compound & symmetry & system & measured & functional & remark & mean atomic volume [Å3/atom] \\
\hline
CsI$_6$In$_2$La & R3, #146 & (0001) biaxial strain, ε = -0.8% & - & r2SCAN meta-GGA & - & 51.4 \\
F$_6$FeLi & R-3, #148 & - & - & PET-OMat-S (machine-learned potential) & - & 12.4 \\
Ta2AsP3 & P1 & - & - & r2SCAN meta-GGA & - & 16.5 \\
SbSeSn & Pmn2$_1$, #31 & - & - & r2SCAN meta-GGA & - & 31.1 \\
Au$_4$P$_2$Sr & R-3m, #166 & - & - & HISS & - & 19.8 \\
CGePt$_2$Ti$_2$ & R3m, #160 & - & - & PET-OMAD-S (machine-learned potential) & - & 15.7 \\
Lu$_3$Sb$_2$Te$_2$Y & Cm, #8 & - & - & PET-OMAD-S (machine-learned potential) & doubtful: this method may have relaxed the cell to another structure than the given one & 27.8 \\
half-Heusler NiSnTi & - & - & volume 17.47 Å³/atom (diffraction) & DFT-LDA & - & 16.3 \\
In$_2$N$_3$Sc & Imm2, #44 & - & - & r2SCAN meta-GGA & - & 15.3 \\
ordered Cs$_{0.75}$K$_{0.25}$H & Cmmm, #65 & - & - & HSE06 hybrid DFT & - & 30.4 \\
Fe$_7$Pd & R-3m, #166 & - & - & SevenNet-l3i5 (machine-learned potential) & - & 12.4 \\
ordered Si$_{0.1}$Ge$_{0.9}$ & I-4m2, #119 & - & - & HISS & - & 22.2 \\